Simulation summary

- YPb3 (space group Pm-3m, no. 221): DFT (LDA) volume 26.4 A^3/atom; vs observed: volume = 28.05 Å³/atom (diffraction)
- ZnO (space group P4_2/mnm, no. 136): DFT-PBEsol calculated smallest valence-to-conduction band gap at the same k-point 0.717 eV; vs observed: ZnO (P63mc): band gap = 3.35 eV (300 K)
- chalcopyrite MgSiN2: SevenNet-0 (machine-learned potential) structural energy difference relative to the Pna21 form 31.57 meV per atom
- GeSSe, sheet, -1.2% uniaxial strain in its plane, at right angles to a shortest lattice vector: PW91 strain energy per atom 1.026 meV per atom, uniaxial stress (tension positive) -0.521 N/m